* L12 NbCo$_{3}$ in Pm-3m, No. 221, +0.8% [001] uniaxial strain: SCAN computed band gap 0.00 eV
* Cd1 S3 Te1 Zn3 in R3m, No. 160: DFT-HSE06 computed band gap 2.03 eV
* As1 B1 Ga1 P1 in Pmm2, No. 25: TASK computed band gap 0.73 eV
* Al1 Au2 Li1 in Fm-3m, No. 225: TM computed band gap 0.00 eV
* C2 Cd2 Ta1 Ti3 in P3m1, No. 156: GAM computed band gap 0.00 eV
* C$_{10}$H$_{6}$Cl$_{2}$N$_{2}$S$_{2}$ in P-1, No. 2: HSE06+D3 computed band gap 3.46 eV
* SrPtSn2Ge in I4mm: SG4 computed band gap 0.00 eV
* La3NbO7 in Pnma: HSEsol computed band gap 4.54 eV [lab value: La3NbO7 (phase not stated): band gap 3.9 eV (powder)]
* Hg5 Se4 Te1 in Immm, No. 71: DFT-HSE06 computed band gap 0.00 eV
* S6 Se4 Sn3 Ta2 in P3m1, No. 156, pressure: 1 GPa: DFT-HSE06 computed band gap 0.00 eV
* Co1 Fe2 Ga4 Ir4 Ni3 Ti2 in Fmm2, No. 42: mBEEF computed band gap 0.00 eV
* Pt2 Se5 Te1 Ti1 in Cm, No. 8, at the lattice parameters of ZrPt$_{2}$Se$_{5}$Te: r2SCANh computed band gap 0.77 eV
* CoPd5 in R32, at 3 GPa: DFT-PBEsol computed band gap 0.00 eV
* hexagonal GaTe, pressure: 4 GPa: rev-vdW-DF2 computed band gap 0.00 eV [lab value: GaTe (P63/mmc): smallest direct gap 1.45 eV (film, optical transmission)]
* C1 Pb1 Yb3 in Pm-3m, No. 221: DFT-r2SCAN (remark: 4f levels left out) computed band gap 0.00 eV
* wolframite-type GaTaO$_{4}$, (010) biaxial strain, ε$_{∥}$ = +2%, ε$_{⊥}$ = 0: DFT-HSE06 computed band gap 4.96 eV [lab value: unstrained GaTaO4 (P2/c): band gap 4.61 eV (powder, diffuse reflectance)]
* F6 Ga1 Mo1 in Fm-3m, No. 225: DFT-HSE06 computed band gap 3.47 eV
* In1 N1 in P4$_{2}$/mnm, No. 136: DFT-HSE06 computed band gap 0.82 eV [lab value: In1 N1 (phase not stated): band gap 0.7 eV (298 K, low doping, approximate)]
* Bi2 O6 Te1 in Cmce, No. 64, ε$_{biax}$ = -2% in the (100) plane: r2SCAN50 computed band gap 5.84 eV
* Ag1 Al1 Cu1 Ni1 in Pmmm, No. 47: mBEEF computed band gap 0.00 eV
* Mg2 O1 Sc6 in Fm-3m, No. 225, (001) biaxial strain, ε$_{∥}$ = -3.6%, ε$_{⊥}$ = 0: BEEF-vdW computed band gap 0.00 eV
* Na3 Sb1 Te4 in I-43m, No. 217: DFT-HSE06 computed band gap 0.20 eV
* Cd1 Hg1 Mg1 S3 in Imm2, No. 44: B3PW91 computed band gap 2.31 eV
* Al1 N2 Nb3 in P6$_{3}$/mmc, No. 194: HISS computed band gap 0.00 eV